monoclinic Ga$_{2}$PSb (No. 8); AM05; V/N 24.6 A^3/atom
orthorhombic IrSiP (No. 31); WC; V/N 15.1 A^3/atom
tetragonal Sc$_{3}$TiNi$_{2}$ (No. 123); HSE; V/N 17.3 A^3/atom
FeCoGaGe (P4/mmm), 2 + 2 superlattice; GGA-PBEsol; V/N 11.7 A^3/atom
orthorhombic Al$_{2}$SeS (No. 65), (1,1) superlattice; r²SCAN; V/N 18.8 A^3/atom
AgAsSe (Pnma); r²SCAN; V/N 25.6 A^3/atom
rhombohedral BaSrPb$_{2}$Br$_{2}$ (No. 160), (1,1) superlattice; r²SCAN; V/N 36.5 A^3/atom
cubic PtAg$_{3}$ (No. 221); GGA-PBEsol; V/N 16.1 A^3/atom
hexagonal Hf$_{3}$Zr$_{3}$FeSe$_{2}$ (No. 189), (1,1) superlattice; GGA-PBEsol; V/N 18.4 A^3/atom
monoclinic Cr$_{2}$TiSe$_{4}$ (No. 12); GGA-PBEsol; V/N 18.7 A^3/atom
monoclinic AgLaPdPtAl$_{2}$ (No. 10), (1,1) superlattice; r²SCAN; V/N 19.4 A^3/atom
orthorhombic MnFeCo (No. 67), (2,2) superlattice; PET-OMat-S (machine-learned potential); V/N 11.4 A^3/atom
orthorhombic BaPdRuSiGe (No. 21), (2,2) superlattice; DFT-LDA; V/N 19.9 A^3/atom
orthorhombic IrGe (No. 62); GGA-PBEsol; V/N 15.4 A^3/atom [measured: volume = 15.37 Å³/atom (diffraction)]
tetragonal BSiGeAs (No. 81), (2,2) superlattice; PET-MAD-S 1.6 (machine-learned potential); V/N 17.0 A^3/atom
orthorhombic In$_{2}$Au$_{4}$BiSb (No. 38), (1,1) superlattice; r²SCAN; V/N 22.5 A^3/atom
Cr2CN (P-6m2), 1 + 1 superlattice; GGA-PBEsol; V/N 8.0 A^3/atom
rhombohedral CdZn$_{5}$Se$_{6}$ (No. 146); PET-OMAD-S (machine-learned potential); V/N 23.3 A^3/atom
Ga4TeSeS2 (P3m1, No. 156), superlattice, 1/1 stacking; PET-OMat-S+D3(BJ) (machine-learned potential); V/N 24.3 A^3/atom
orthorhombic Hf$_{2}$Ti$_{2}$In$_{2}$AlGa (No. 25), (1,1) superlattice; HSE; V/N 18.7 A^3/atom
cubic TaNbCr$_{4}$ (No. 216); OFR2; V/N 13.4 A^3/atom
monoclinic BaCaPt$_{4}$Bi$_{2}$Sb$_{2}$ (No. 6), (1,1) superlattice; PET-MAD-S 1.6 (machine-learned potential); V/N 24.5 A^3/atom
tetragonal LiPdCu$_{6}$ (No. 123), (1,1) superlattice; HSE; V/N 12.5 A^3/atom
orthorhombic CoNiPt$_{2}$ (No. 47), (1,1) superlattice; GGA-PBEsol; V/N 12.9 A^3/atom
cubic MgY$_{3}$C (No. 221); r²SCAN; V/N 24.9 A^3/atom
Li4SiGeTe6 (Pmm2), 1 + 1 superlattice; r²SCAN; V/N 30.0 A^3/atom
tetragonal AuCuAgS$_{2}$ (No. 123), (1,1) superlattice; PET-OMat-S (machine-learned potential); V/N 20.0 A^3/atom
tetragonal LaYC$_{4}$ (No. 123), (1,1) superlattice; GGA-PBEsol; V/N 15.1 A^3/atom
CrFeIr6 (Pmma), 2 + 2 superlattice; SevenNet-0 (machine-learned potential) (remark: not the ground state); V/N 13.9 A^3/atom
orthorhombic BaCuSi$_{2}$ (No. 63); r²SCAN+D4; V/N 21.1 A^3/atom
cubic MnCr (No. 221), (1,1) superlattice; r²SCAN (remark: doubtful); V/N 14.2 A^3/atom
MoPdCo2Ge2 (P4mm); PET-OMat-S (machine-learned potential); V/N 13.9 A^3/atom